How well do first-principles methods describe KAlH4 (I41/a)?

Volume
- calculated, r2SCAN+rVV10: 14.59 Å³/atom
- calculated, HSE: 15.35 Å³/atom
- calculated, r²SCAN: 15 Å³/atom
- calculated, GGA-PBE: 15.61 Å³/atom
- lab: 15.62 Å³/atom (diffraction)